DFT results

When NaCd2ScF8 (Cmmm) is calculated with r2SCAN meta-GGA, the volume is 14.5 Å3/atom.
When Ga2Rh3Ta (P4/mmm, #123) is calculated with r2SCAN meta-GGA, the volume is 14.2 Å3/atom.
When SrMg2P2O8 (P-3, #147) is calculated with r2SCAN meta-GGA, the volume is 14.3 Å3/atom.
When α-Cr2Ti is calculated with r2SCAN meta-GGA, the volume is 13.2 Å3/atom. In experiments on Cr2Ti (P63/mmc), the volume is 14.05 Å³/atom (diffraction).
We ran r2SCAN+U on CsFeMoF6 (Imma) and found that its volume is 17.3 Å3/atom.
When Ba6AsS3Cl2 (C2/m, #12) is calculated with r2SCAN+rVV10, the volume is 33.2 Å3/atom.
We ran r2SCAN meta-GGA on Ni2Y2Ge3 (Cmcm, #63) and found that its volume is 17.5 Å3/atom.
When PuY3Ce2S6 (C2/m, #12) is calculated with r2SCAN meta-GGA, the volume is 22.4 Å3/atom.
When Zn2Au4ZrY (P4/mmm, #123) is calculated with r2SCAN meta-GGA, the volume is 18.6 Å3/atom.
We ran r2SCAN meta-GGA on ULiS2 (R-3m, #166) and found that its volume is 21.0 Å3/atom.
When GaIn2TlCl4 (P2/m, #10) is calculated with r2SCAN+rVV10, the volume is 30.5 Å3/atom.
When C16H9ClO4 (P-1, #2) is calculated with r2SCAN+rVV10, the volume is 10.1 Å3/atom.